According to HSE06, PbMgSeTe (P3m1) (at 3 GPa) has a computed energy band gap of 1.23 eV.

At the PBEsol level, Ti2PdZn (P4/mmm) (+1% biaxial strain in the (001) plane) shows a strain along the (001) plane normal of -1.629 %.

At the PET-MAD-S 1.6 (machine-learned potential) level, In2GaN3 (Imm2) (remark: without LO-TO splitting) shows a top zone-centre optical mode of 630 cm-1.

At the GW (G₀W₀@PBE) level, ordered InAl0.5Ga0.5S3 (P1) shows a computed energy band gap of 2.69 eV.

According to SevenNet-0 (machine-learned potential), B3PSb2 (P3m1) has an average volume per atom of 16.4 Å^3/atom.

According to PBEsol+U, Sr3HfTi2O9 (P4/mmm) (+0.8% biaxial strain in the (110) plane) has a computed energy band gap of 2.02 eV.

According to PBE, TiTaRu2 (P4/mmm) (+1% [001] uniaxial strain) has an average lateral strain of -0.423 %.

At the PBE level, AgCo (R-3m) (remark: doubtful) shows an average band velocity magnitude at E_F of 3.514 10⁵ m/s.

At the r²SCAN level, TaWReP3 (Cm) shows a DOS near E_F (about ±0.2 eV) of 0.375 states/eV per atom.

At the PET-OMAD-S (machine-learned potential) level, NbZr3N4 (Cmmm) shows an average volume per atom of 11.4 Å^3/atom.

At the PBEsol level, an ultrathin sheet of ordered In0.5Ga0.5Se0.75Te0.25 shows a length of lattice vector a of 3.919 angstrom, a lattice parameter b of 6.807 angstrom, an average nearest-neighbor distance of 2.525 angstrom, a vertical distance between the top and bottom atoms of 5.306 angstrom, a minimum first-shell distance around Te of 2.624 angstrom and a longest Te bond length in the first coordination shell of 2.794 angstrom.

At the PET-MAD-S 1.6 (machine-learned potential) level, Hf2NbCN2 (Immm) shows an average volume per atom of 11.6 Å^3/atom.

At the LDA level, BiSbSe2Te (R3m) shows a ΔH_f of -0.20 eV atom⁻¹.

According to HSE06@PBE, ordered SnS1.25Se0.75 (Cm) (-1.6% [100] uniaxial strain) has a computed lowest direct bandgap of 1.196 eV. Measurements on unstrained SnS1.25Se0.75 (alloy, P-3m1) find an optical gap of 1.71 eV (300 K, piezoreflectance).

According to PET-MAD-S 1.6 (machine-learned potential), ordered YGa0.5In0.5N2 (I-4m2) has a ΔH_f of -0.96 eV atom⁻¹.

At the rev-vdW-DF2 level, ordered Sn0.2Ge0.8S0.2Te0.8 (R3m) (+1.5% [11-20] uniaxial strain, lateral dimensions fixed) shows a strain energy of 1.546 meV per atom and a stress along the uniaxial loading direction (positive for tension) of 1.293 GPa.

According to MACE-MPA-0 (machine-learned potential), In4NPAs2 (R3m) (-4.5% [0001] uniaxial strain) has a strain energy of 15.54 meV per atom and a stress along the uniaxial loading direction (positive for tension) of -4.321 GPa.

At the TPSS level, TiSiO4 (Cmmm) shows a ΔH_f of -2.85 eV atom⁻¹.

According to LDA, a sheet of ZrVP2Cl2 (on the lattice of ZrVAs2Cl2) (remark: doubtful) has a WF of 5.16 eV.

According to PBE, Pb2NbHfO6 (P4/mmm) (remark: doubtful) has a density of 9.249 g/cm³, a lattice parameter c of 8.249 angstrom and a ⟨d_NN⟩ (Hf site, 6-fold coordination) of 2.078 angstrom.

At the LDA (VWN) level, Chevrel phase Mo6LiS8 (remark: doubtful) shows a DOS near E_F (about ±0.4 eV) of 0.537 states/eV per atom.

According to PBE, SiGa (Fm-3m) has a DOS near E_F (about ±0.2 eV) of 0.405 states/eV per atom and an average band velocity magnitude at E_F of 13.60 10⁵ m/s.

At the LDA level, Nb5Si3 (P6_3/mcm) shows a ΔH_f of -0.63 eV atom⁻¹. As measured, Nb5Si3 (I4/mcm) has a formation enthalpy of -486 kJ/mol (298 K).

At the HSE06@PBE level, LiGaO2 (I4_1/amd) shows a computed lowest direct bandgap of 4.972 eV. Experimentally, LiGaO2 (Pna21) has a band gap of 5.2 eV.

At the r²SCAN level, Sr2CaHf2O7 (I4mm) (at 1.5 GPa) shows a computed lowest direct bandgap of 4.443 eV.

According to r²SCAN, Ti3SiO4 (Imm2) (remark: doubtful: it includes the strain energy of another functional's geometry) has a ΔH_f of -2.23 eV atom⁻¹.

At the PBEsol level, normal spinel Mg2SnO4 (Fd-3m) shows a lowest zone-center optical phonon frequency (negative if imaginary) of 145.4 cm-1, an average high-frequency dielectric constant of 3.867, a polarization-averaged long-wavelength refractive index of 1.966 and a signed birefringence (n_ε − n_ω) of 0.000.

At the PBEsol level, MoSn (P2_13) shows a ΔH_f of 0.17 eV atom⁻¹.

According to PBE, an ultrathin sheet of ordered W0.5Mo0.5SeTe has an ionisation energy of 4.90 eV.

According to BLYP, NaLiBa2As2 (P-62m) has a reciprocal of the direction-averaged inverse hole effective mass of 0.281 mₑ.

According to PBE+D3(BJ), Bi2Se3 (Pnma) (ε_biax = -1.6% in the (010) plane) has a length of lattice vector a of 11.47 angstrom, a lattice parameter b of 4.170 angstrom, a lattice parameter c of 11.25 angstrom, a density of 8.085 g/cm³, an average nearest-neighbor distance of 2.817 angstrom and a minimum first-shell distance around Se of 2.765 angstrom. Experimentally, Bi2Se3 (Pnma) has a = 11.83, b = 4.09, c = 11.62 Å (diffraction, on the paper's own axes). Experimentally, unstrained Bi2Se3 (hexagonal, R-3m) has a density of 7.5 g/cm³ (298 K).

According to PBE+U, V4Bi2O9 (Pbam) has a magnetic moment of 0.53 μB per atom.